DFT results

According to r²SCAN, Cl₃P₃Pb₂Ti₂ (P6̄m2, hexagonal) has a N(E) within ~0.2 eV of EF of 0.326 states/eV per atom.
At the LDA level, FeMnPd₆ (Fm3̄m, cubic) shows a N(E) within ~0.2 eV of EF of 0.872 states/eV per atom and a max. atomic spin moment ms of 3.610 μB.
According to LDA, AlPtY (P6̄2m, hexagonal) (in the unit cell of YPtIn) has a N(E) within ~0.2 eV of EF of 0.706 states/eV per atom.
At the WC level, Co₆NbW (P6̄m2, hexagonal) shows a N(E) within ~0.2 eV of EF of 1.004 states/eV per atom and a max. atomic spin moment ms of 0.000 μB.
According to BLYP, Al₇Ni (C2/m, monoclinic) (-2.25% (001) biaxial strain) (remark: doubtful: the k-mesh, or the interpolation on it, may be too coarse) has a N(E) within ~0.2 eV of EF of 0.387 states/eV per atom.
According to WC, FeGe₂Mn₅ (Amm2, orthorhombic) has a N(E) within ~0.2 eV of EF of 0.821 states/eV per atom, a spin polarization P close to the Fermi level of 24.52 % and a max. atomic spin moment ms of 1.550 μB.
At the LDA level, IrO₄Ti (Cmmm, orthorhombic) (uniaxial [001] strain of +1%) shows a N(E) within ~0.2 eV of EF of 0.352 states/eV per atom, a strain-induced change in total energy of 1.356 meV/atom and a uniaxial tensile stress (negative in compression) of 4.176 GPa.
At the TPSS level, AuCd (P6̄m2, hexagonal) shows a N(E) within ~0.2 eV of EF of 0.315 states/eV per atom.
At the RPBE level, PdSn (Pnma, orthorhombic) (+0.5% (010) biaxial strain) shows a N(E) within ~0.2 eV of EF of 0.273 states/eV per atom, a strain-induced change in total energy of 0.312 meV/atom and a mean biaxial stress (tension positive) of 0.250 GPa.
According to PBEsol, Ta (Im-3m) (+1.5% biaxial strain in the (001) plane) has a N(E) within ~0.2 eV of EF of 1.336 states/eV per atom, a Fermi-surface average of vF of 5.966 10⁵ m/s, a strain-induced change in total energy of 5.555 meV/atom and a mean biaxial stress (tension positive) of 3.517 GPa.
According to PBE, Co (Fm-3m) has a N(E) within ~0.2 eV of EF of 1.192 states/eV per atom, a Fermi-surface average of vF of 3.679 10⁵ m/s, a spin polarization P close to the Fermi level of -74.43 %, a G_Hill of 98.69 GPa, a VRH Young's modulus of 255.0 GPa and a second-order elastic constant C11 of 282.4 GPa. Measurements on it find a Young's modulus of 199.7 GPa (β (fcc), 298 K) and a C11 of 225 GPa (298 K). Measurements on Co (hcp, P63/mmc) find a shear modulus of 75.8 GPa.
At the MS2 level, N₂VZr (P4/mmm, tetragonal) shows a N(E) within ~0.2 eV of EF of 0.279 states/eV per atom, a Fermi-surface average of vF of 5.869 10⁵ m/s, a spin polarization P close to the Fermi level of 20.39 % and a max. atomic spin moment ms of 1.806 μB.
According to LDA, InBP2 (P-6m2) (on the lattice of GaBP2) has a N(E) within ~0.2 eV of EF of 0.095 states/eV per atom.
According to LDA, C₂MoSi (P6₃mc, hexagonal) has a N(E) within ~0.2 eV of EF of 0.356 states/eV per atom.
At the RPBE level, Ru₃SiSnY (P6̄m2, hexagonal) shows a N(E) within ~0.2 eV of EF of 0.919 states/eV per atom, a spin polarization P close to the Fermi level of -15.71 % and a max. atomic spin moment ms of 0.239 μB.
According to PBE, LiRu₂Ta (Fm3̄m, cubic) (in the unit cell of LiWRu₂) has a N(E) within ~0.2 eV of EF of 0.798 states/eV per atom, a Fermi-surface average of vF of 4.005 10⁵ m/s, a G_Hill of 73.88 GPa, a VRH Young's modulus of 199.7 GPa, a second-order elastic constant C11 of 327.9 GPa and a second-order elastic constant C12 of 172.0 GPa.
At the PBE level, Hf₂N₄RuTi (Pmmm, orthorhombic) (external pressure of 2 GPa) shows a N(E) within ~0.2 eV of EF of 0.478 states/eV per atom.
At the PBE level, AsIn₂N (R3m, rhombohedral) (+1.5% (112̄0) biaxial strain) shows a N(E) within ~0.2 eV of EF of 0.207 states/eV per atom, a strain-induced change in total energy of 3.660 meV/atom and a mean biaxial stress (tension positive) of 1.706 GPa.
According to LDA, Sc6NiTe2 (P-62m) (-2.4% uniaxial strain along [11-20], other dimensions held) has a N(E) within ~0.2 eV of EF of 1.173 states/eV per atom, a strain-induced change in total energy of 3.792 meV/atom and a uniaxial tensile stress (negative in compression) of -3.336 GPa.
At the PBE level, AuNiSn₈ (C222, orthorhombic) (+1% (001) biaxial strain) shows a N(E) within ~0.2 eV of EF of 0.456 states/eV per atom and a mean biaxial stress (tension positive) of 0.912 GPa.
At the PBE+D3 level, δ-AuSn (P63/mmc) shows a N(E) within ~0.2 eV of EF of 0.334 states/eV per atom and a Fermi-surface average of vF of 11.47 10⁵ m/s.
At the PBEsol level, A15 V3Si (Pm-3n) (+1.5% biaxial strain in the (001) plane) (remark: doubtful: the average over energy may be far from the value at the Fermi level itself, and can even change the other way) shows a N(E) within ~0.2 eV of EF of 1.393 states/eV per atom.
At the PBEsol level, AgTi (P4/nmm, tetragonal) shows a N(E) within ~0.2 eV of EF of 0.562 states/eV per atom, a Fermi-surface average of vF of 4.157 10⁵ m/s, a polarization-averaged intraband plasma energy of 4.064 eV, a ħω_p,ab of 4.372 eV, an intraband plasma energy for polarisation parallel to the c axis of 3.366 eV and a bulk resistivity × MFP, directional mean of 12.91 10⁻¹⁶ Ω m².
At the LDA level, AlB₃N₃P (P3m1, trigonal) (external pressure of 1.5 GPa) shows a N(E) within ~0.2 eV of EF of 0.088 states/eV per atom.